- zirconium(IV) sulfide (Fm-3m): GFN1-xTB (tight binding) elastic constant C44 19.30 GPa, Poisson's ratio (Hill average) 0.338, longitudinal speed of sound in a polycrystal 5.309 km/s, transverse speed of sound in a polycrystal 2.627 km/s, elastic Debye temperature 321.2 K
- Be3ZnSe4 (P-43m): PBEsol elastic constant C44 56.69 GPa, Poisson's ratio (Hill average) 0.253, longitudinal speed of sound in a polycrystal 5.391 km/s, transverse speed of sound in a polycrystal 3.101 km/s, elastic Debye temperature 389.9 K
- wurtzite mercuric sulfide, from an initial WZ structure: Stillinger-Weber (force field) elastic constant C44 21.88 GPa, energy relative to the P63mc (form 1) structure 0.00 meV/atom, Poisson's ratio (Hill average) 0.342, longitudinal speed of sound in a polycrystal 3.623 km/s, transverse speed of sound in a polycrystal 1.776 km/s, elastic Debye temperature 202.7 K; vs measured: HgS (cinnabar, P3121): longitudinal speed of sound 2.4 km/s, transverse speed of sound 1.27 km/s; HgS (phase not stated): Debye temperature 152 K (calorimetric, extrapolated to 0 K)
- cadmium(II) sulfide (P6_3mc), with the lattice vectors of HgS: PET-OMat-S (machine-learned potential) elastic constant C44 16.08 GPa, Poisson's ratio (Hill average) 0.327, longitudinal speed of sound in a polycrystal 3.973 km/s, transverse speed of sound in a polycrystal 2.015 km/s, elastic Debye temperature 224.1 K; vs measured: unstrained CdS (P63mc): longitudinal speed of sound 4.25 km/s (single crystal, low temperature, resonant Brillouin scattering), transverse speed of sound 1.76 km/s; unstrained CdS (hexagonal, P63mc): C44 14.87 GPa (single crystal, 298 K), Poisson's ratio 0.38 (polycrystal, 293 K); unstrained CdS (wurtzite, P63mc): Debye temperature 215 K (calorimetric, low-temperature limit)
- IrCo3Si4 (R3): SevenNet-l3i5 (machine-learned potential) elastic constant C44 62.59 GPa
- Gd2CoGa4Al4 (P4/mmm): MACE-MPA-0 (machine-learned potential) elastic constant C44 60.40 GPa
- ordered Sc0.25Al0.25Ga0.5N (R3m): MACE-MPA-0 (machine-learned potential) elastic constant C44 101.4 GPa, Poisson's ratio (Hill average) 0.273, longitudinal speed of sound in a polycrystal 8.129 km/s, transverse speed of sound in a polycrystal 4.544 km/s, elastic Debye temperature 703.1 K
- Au (Fm-3m): vdW-DF2 elastic constant C44 19.26 GPa, Poisson's ratio (Hill average) 0.441, longitudinal speed of sound in a polycrystal 2.650 km/s, transverse speed of sound in a polycrystal 0.864 km/s, elastic Debye temperature 106.7 K; vs measured: C44 42 GPa (fcc, 298 K), Poisson's ratio 0.42 (hard drawn), longitudinal speed of sound 3240 m/s, or 3.24 km/s (293 K, hard-drawn), transverse speed of sound 1.2 km/s (polycrystal, 295 K), Debye temperature 165 K (fcc, 0 K, calorimetric)
- niobium arsenide (I4_1md), with the lattice vectors of NbP: PBE elastic constant C44 76.98 GPa, Poisson's ratio (Hill average) 0.323, longitudinal speed of sound in a polycrystal 6.649 km/s, transverse speed of sound in a polycrystal 3.399 km/s, elastic Debye temperature 450.1 K; vs measured: unstrained NbAs (Weyl semimetal phase, I41md): Debye temperature 450 K (single crystal, calorimetric, thermal relaxation calorimetry)
- ZnPtP2 (R3m): PET-OMat-S (machine-learned potential) elastic constant C44 4.92 GPa, Poisson's ratio (Hill average) 0.448, longitudinal speed of sound in a polycrystal 3.861 km/s, transverse speed of sound in a polycrystal 1.186 km/s, elastic Debye temperature 148.9 K
- ordered Hf1.5Ti0.5AlC (P3m1): PET-MAD-S 1.6 (machine-learned potential) elastic constant C44 114.4 GPa, Poisson's ratio (Hill average) 0.167, longitudinal speed of sound in a polycrystal 5.703 km/s, transverse speed of sound in a polycrystal 3.607 km/s, elastic Debye temperature 471.3 K
- TiNbCN (P4/mmm): PET-MAD-S 1.6 (machine-learned potential) elastic constant C44 126.3 GPa, Poisson's ratio (Hill average) 0.234, longitudinal speed of sound in a polycrystal 8.444 km/s, transverse speed of sound in a polycrystal 4.973 km/s, elastic Debye temperature 749.1 K; vs measured: TiNbCN (alloy, Fm-3m): Poisson's ratio 0.22 (sound velocity)
- NbSiC2 (P3m1): PET-OMat-S (machine-learned potential) elastic constant C44 38.78 GPa, Poisson's ratio (Hill average) 0.320, longitudinal speed of sound in a polycrystal 7.690 km/s, transverse speed of sound in a polycrystal 3.959 km/s, elastic Debye temperature 569.0 K
- W (Im-3m): r2SCAN elastic constant C44 147.3 GPa, Poisson's ratio (Hill average) 0.293, longitudinal speed of sound in a polycrystal 5.292 km/s, transverse speed of sound in a polycrystal 2.861 km/s, elastic Debye temperature 379.6 K; vs measured: C44 160.72 GPa (bcc, single crystal, 300 K), Poisson's ratio 0.28 (bulk), longitudinal speed of sound 5320 m/s (bcc), transverse speed of sound 2.89 km/s (ultrasonic), Debye temperature 400 K (calorimetric, low-temperature limit)
- Mn (Fm-3m): PBEsol elastic constant C44 195.8 GPa, Poisson's ratio (Hill average) 0.298, longitudinal speed of sound in a polycrystal 7.578 km/s, transverse speed of sound in a polycrystal 4.066 km/s, elastic Debye temperature 620.4 K; vs measured: Mn (A12, I-43m): Poisson's ratio 0.236, longitudinal speed of sound 5560 m/s, or 5.56 km/s, transverse speed of sound 3.28 km/s; Mn (I-43m): Debye temperature 485 K (polycrystal, from elastic constants, ultrasonic pulse sound velocities)
- AuLiZn2 (Fm-3m), with the lattice vectors of AuScZn2: vdW-DF-cx elastic constant C44 51.63 GPa, Poisson's ratio (Hill average) 0.336